SO2 (Aea2)
functional: HSE06+D3(BJ)
theoretical energy gap: 4.1 eV

SrAuAl2Ge (I4mm)
functional: HSE06 hybrid DFT
density of states within about 0.2 eV of the Fermi energy: 0.202 states/eV per atom

SrLa2SnO6 (R-3)
functional: DFT (PBEsol)
harmonic mean of the directional hole effective masses: 1.186 m_e
shear modulus (VRH average): 47.81 GPa
isotropic Young's modulus in the Voigt–Reuss–Hill (VRH) scheme: 122.8 GPa
elastic modulus C11: 204.5 GPa
elastic modulus C12: 91.78 GPa

Mg2LaTaO6 (R-3)
functional: r2SCAN meta-GGA
cell volume per atom: 13 Å³/atom

Zr2FeIr2CoGa2 (P-4m2)
functional: MACE-MPA-0 (machine-learned potential)
lowest q = 0 optical phonon frequency ν_opt (minus sign if imaginary): 83.37 cm^-1

V2NbCo3 (P4/mmm)
functional: HSE06 hybrid DFT
remark: doubtful: it relaxed to a cell whose proportions differ from the given one's by over 8%
lowest q = 0 optical phonon frequency ν_opt (minus sign if imaginary): 136.2 cm^-1

W2B (I4/mcm), -2.25% uniaxial strain along [001]
functional: HSE06 hybrid DFT
cell volume per atom: 12 Å³/atom
expt.: unstrained W2B (I4/mcm): volume 12.26 Å³/atom (diffraction)

W4CoP (P4/mcc)
functional: PET-OMat-S (machine-learned potential)
K_0: 278 GPa